Calculated properties

optB88-vdW//rev-vdW-DF2 run on Ni2Si(001) (Pnma), outer planes as cut: Ni/Si/Ni/Ni at depths of 0.0/0.4/1.0/1.7 Å, axes: 5.0 × 3.7 × 7.0 Å (remark: not checked against measurements) finished: work function Φ = 4.73 eV [expt.: Ni2Si (Pnma): work function = 4.9 eV]
RPBE on rescaled PBEsol geometries run on RuAl (Pm-3m), crystal surface cut parallel to the (4 4 -1) plane, unreconstructed, vicinal to (110), second most stable step-edge termination (PBEsol, mid-range chemical potentials), lowest-coordinated atom 7-fold Ru, deficit of 0.5 Al atoms per period relative to bulk plus terraces (remark: not checked against measurements) finished: work function Φ = 4.58 eV
RPBE run on Ta(110) surface alloy with 25 at.% Sn in the outermost layer (remark: the added element's arrangement is assumed) finished: work function Φ = 4.17 eV
r2SCAN+rVV10//rev-vdW-DF2 run on Al3Ti (I4/mmm), (103) surface, outer planes as cut: Al/Al/Ti/Al at depths of 0.0/0.6/1.1/1.7 Å, axes: 3.8 × 3.8 × 8.6 Å (remark: not checked against measurements) finished: work function Φ = 4.42 eV
optB88-vdW//rev-vdW-DF2 run on IrSi (Pnma), (101) surface, outer planes as cut: Si/Ir2/Ir2/Si at depths of 0.0/0.2/1.9/2.1 Å, axes: 5.6 × 3.3 × 6.3 Å (remark: not checked against measurements) finished: work function Φ = 5.12 eV [expt.: IrSi (Pnma): work function = 5.08 eV (photoemission in UHV)]
optB88-vdW//rev-vdW-DF2 run on NiSi (Pnma), (201) surface, outer planes as cut: Ni/Si/Ni/Si at depths of 0.0/0.1/0.3/0.6 Å, axes: 5.2 × 3.4 × 5.6 Å (remark: not checked against measurements) finished: work function Φ = 5.07 eV [expt.: NiSi (Pnma): work function = 4.82 eV]
rev-vdW-DF2 run on Mo(110) (Im-3m) (remark: not checked against measurements) finished: work function Φ = 4.79 eV [expt.: work function = 4.95 eV ((110) face)]
RPBE//rev-vdW-DF2 run on RhSi(101) (Pnma), outer planes as cut: Si/Rh2/Rh2/Si at depths of 0.0/0.2/1.9/2.2 Å, axes: 5.6 × 3.1 × 6.4 Å (remark: not checked against measurements) finished: work function Φ = 4.32 eV
RPBE on rescaled PBEsol geometries run on Cu (Fm-3m), crystal surface cut parallel to the (3 -1 1) plane, off-cut from (100), not reconstructed (remark: not checked against measurements) finished: work function Φ = 4.21 eV
RPBE//rev-vdW-DF2 run on CuAl(111) (C2/m), outer planes as cut: Cu/Al/Al/Cu2 at depths of 0.0/0.7/0.8/1.1 Å, axes: 12.1 × 4.1 × 6.9 Å (remark: not checked against measurements) finished: work function Φ = 4.26 eV
LDA on rescaled PBEsol geometries run on NiAl (Pm-3m), crystal surface cut parallel to the (3 -1 1) plane, unreconstructed, vicinal to Al-ended (100), third lowest-energy edge termination in PBEsol at midway chemical potentials, whose least coordinated atom is Al with 4 neighbours, with 1 more Al atom per period than the crystal and its terraces would have (remark: not checked against measurements) finished: work function Φ = 4.52 eV
RPBE run on pseudomorphic Ni monolayer on Co(0001) (remark: the added element's arrangement is assumed) finished: work function Φ = 4.66 eV
optB88-vdW//rev-vdW-DF2 run on Mo5Si3(110) (I4/mcm), outer planes as cut: Si2/Mo2/Si/Mo2 at depths of 0.0/1.0/1.1/2.1 Å, axes: 9.7 × 9.7 × 4.9 Å (remark: not checked against measurements) finished: work function Φ = 4.96 eV
RPBE on rescaled PBEsol geometries run on CoSi2(132), CaF₂ structure, non-reconstructed, cut off-axis from (111), complete Si–Co–Si sandwich atop each terrace, step-edge termination with the next-to-lowest PBEsol energy midway between the Si-rich and Co-rich limits, fewest neighbors on Si (5), no excess of either element (remark: not checked against measurements) finished: work function Φ = 4.73 eV
r2SCAN meta-GGA run on In(110) (I4/mmm), body-centred tetragonal structure, 16.0 Å slab, relaxed in the 1×1 cell, cut between atomic planes 2.28 Å apart (remark: in r2SCAN the structure is unstable, or nearly so, even before it's strained) finished: work function Φ = 4.03 eV [expt.: In (I4/mmm): work function = 4.1 eV (approximate)]
DFT (PBEsol) run on pseudomorphic Cu monolayer on Rh(111) (remark: the added element's arrangement is assumed) finished: work function Φ = 4.86 eV
rev-vdW-DF2 run on HfSi (Pnma), (111) surface, outer planes as cut: Si/Hf/Si/Si at depths of 0.0/0.1/0.8/1.2 Å, axes: 6.9 × 3.8 × 5.2 Å (remark: not checked against measurements) finished: work function Φ = 4.32 eV
r2SCAN+rVV10//rev-vdW-DF2 run on ZrAl3 (I4/mmm), (101) surface, outer planes as cut: Zr/Al/Zr/Al at depths of 0.0/0.5/0.9/1.4 Å, axes: 4.0 × 4.0 × 17.3 Å (remark: not checked against measurements) finished: work function Φ = 3.39 eV [expt.: ZrAl3 (phase not stated): work function = 3.31 eV (1400 K, approximate)]
r2SCAN meta-GGA run on Pt(100) (Fm-3m), slab thickness 15.8 Å, relaxed 1×1 surface cell, interlayer spacing at the cut 1.97 Å (remark: a lower, probably false magnetic state was set aside) finished: work function Φ = 5.75 eV [expt.: work function = 5.84 eV (fcc, single crystal, (100) face, field emission probe hole)]
RPBE//rev-vdW-DF2 run on TiSi(100) (Pnma), outer planes as cut: Ti/Si/Si/Ti at depths of 0.0/0.9/1.4/2.3 Å, axes: 6.5 × 3.6 × 5.0 Å (remark: not checked against measurements) finished: work function Φ = 2.83 eV
rev-vdW-DF2 run on CoSi(201) (P2_13), outer planes as cut: Co/Si/Si/Si at depths of 0.0/0.2/0.4/0.8 Å (remark: not checked against measurements) finished: work function Φ = 4.74 eV [expt.: CoSi (P213): work function = 4.87 eV (polycrystal)]
PBEsol on r2SCAN+rVV10 geometries run on distorted form of the adsorbate-free c-TaN(100) surface (remark: the thin slab distorts; the surface is metastable, as it has a lower form) finished: work function Φ = 3.49 eV
r2SCAN+rVV10 on rescaled PBEsol geometries run on Ru(6-1-50) (P6_3/mmc), miscut from (10-10), no reconstruction, short first interlayer spacing on the terrace, lowest-energy step-edge termination (PBEsol), minimum coordination number 7 at Ru (remark: not checked against measurements; run without spin, though a magnetic state lies lower) finished: work function Φ = 4.72 eV [expt.: Ru (hcp, P63/mmc): work function = 4.71 eV (298 K)]
RPBE//rev-vdW-DF2 run on Ni2Al3(11-21) (P-3m1), outer planes as cut: Al/Ni/Al/Ni at depths of 0.0/0.4/0.7/0.9 Å, axes: 4.0 × 4.0 × 4.9 Å (remark: not checked against measurements) finished: work function Φ = 4.36 eV